Simulation summary

B1 yttrium nitride by DFT (PBE) (remark: without LO-TO splitting) -> highest optical phonon frequency at Γ 175 1/cm
spinel ZnGa2O4 [Fd-3m] by SevenNet-l3i5 (machine-learned potential) (remark: without LO-TO splitting) -> highest optical phonon frequency at Γ 646 1/cm; vs expt.: highest zone-centre phonon = 714 cm⁻¹ (Raman)
PtCoAl₂ [Fm-3m] by DFT (PBEsol) (remark: without LO-TO splitting) -> highest optical phonon frequency at Γ 332 1/cm
YCd₃ [Fm-3m], at 1 GPa by PET-OMat-S (machine-learned potential) (remark: without LO-TO splitting) -> highest optical phonon frequency at Γ 152 1/cm
In₃AsSb₂ [Imm2] by PET-OMat-S (machine-learned potential) (remark: without LO-TO splitting) -> highest optical phonon frequency at Γ 196 1/cm
silver selenide [I4/mmm] by PET-OMat-S (machine-learned potential) (remark: without LO-TO splitting) -> highest optical phonon frequency at Γ 73 1/cm
BiYO₂Te [I4mm], uniaxially strained by +0.8% along [100] by PBE+D3(BJ) (remark: without LO-TO splitting) -> highest optical phonon frequency at Γ 461 1/cm
In2AlP2As [Cm], +2% uniaxial strain along [010] by DFT (PBEsol) (remark: without LO-TO splitting) -> highest optical phonon frequency at Γ 411 1/cm